Measurements on RuB2 (orthorhombic layered, puckered boron honeycomb, Pmmn) find a band gap of 0 eV (metallic, no gap).
Task: estimate the PBEsol+DMFT result for ReB2-type RuB2 [P63/mmc].
Answer: calculated band gap 0.00 eV

Task: estimate the HSE result for hexagonal Hf₅MoN₆ [#189].
Answer: calculated band gap 0.00 eV